First-principles data

With GGA-PBEsol, we obtain for VTi3N2 in Imma, No. 74 a V/N of 11.6 Å3/atom.

Calculations on CaMg2ZnN in P4/mmm with HSE yield a V/N of 18.1 Å3/atom.

With PET-OMat-S (machine-learned potential), we obtain for Ru2Ni2VSi3 in P-4m2, No. 115 a V/N of 12.4 Å3/atom.

With PET-OMAD-S (machine-learned potential), we obtain for In3Sc2N5 in R3m, No. 160 a V/N of 15.0 Å3/atom.

With vdW-DF-C09, we obtain for CrMoPt6 in P-6m2 a V/N of 14.8 Å3/atom.

With r2SCAN+rVV10, we obtain for Hg3InGa2Te3I3 in P31m a V/N of 34.3 Å3/atom.

Calculations on GaAl3BaO7 in P63, No. 173 with MACE-MPA-0 (machine-learned potential) yield a V/N of 12.3 Å3/atom.

Calculations on Fr2TeS2 in Cmc21, No. 36 with PET-MAD-S 1.6 (machine-learned potential) yield a V/N of 39.3 Å3/atom.

Calculations on Pd3Cu in P63/mmc with PET-MAD-S 1.6 (machine-learned potential) yield a V/N of 14.2 Å3/atom.

With r²SCAN, we obtain for In5PAs2Sb2 in Imm2, No. 44 a V/N of 30.4 Å3/atom.

With r2SCAN+rVV10, we obtain for Au2AgNa3C6 in C2/m, No. 12 a V/N of 17.6 Å3/atom.

Calculations on CuY2La in P4/mmm, No. 123 with MACE-MPA-0 (machine-learned potential) yield a V/N of 27.9 Å3/atom.

Calculations on Ni6Sc4SiGe in P-3m1, No. 164 with r²SCAN yield a V/N of 13.9 Å3/atom.

With r²SCAN, we obtain for RbLiWO4 in I-4 a V/N of 18.6 Å3/atom.

With GGA-PBEsol, we obtain for GaAlS3 in R3c a V/N of 17.6 Å3/atom.

Calculations on SiC in Amm2, No. 38 with MACE-MPA-0 (machine-learned potential) yield a V/N of 11.0 Å3/atom. Measurements on SiC (R3m) find a volume of 10.36 Å³/atom (diffraction).

Calculations on Mg2SiO4 in P-3m1, No. 164 with rigid-ion Morse (force field) yield a V/N of 10.8 Å3/atom. When Mg2SiO4 (Pnma) is measured, the volume is 10.37 Å³/atom (diffraction).

Calculations on SiSn in P4322 with HSE yield a V/N of 26.8 Å3/atom.

With r²SCAN, we obtain for Co5Cu2 in R-3m a V/N of 11.0 Å3/atom.

Calculations on MnFeSn4 in I422 with GGA-PBEsol yield a V/N of 18.4 Å3/atom.

Calculations on Sr4Li3AgTe4F4 in I-42m with PET-MAD-S 1.6 (machine-learned potential) yield a V/N of 22.3 Å3/atom.

Calculations on Rh2CuNiAl2 in Fmm2 with SevenNet-l3i5 (machine-learned potential) yield a V/N of 15.7 Å3/atom.

Calculations on GaCu2Ti3 in P4/mmm, No. 123 with PET-OMat-S (machine-learned potential) yield a V/N of 14.8 Å3/atom.

With SevenNet-0+D3(BJ) (machine-learned potential), we obtain for Y2GeCl2 in R-3m, No. 166 a V/N of 24.8 Å3/atom.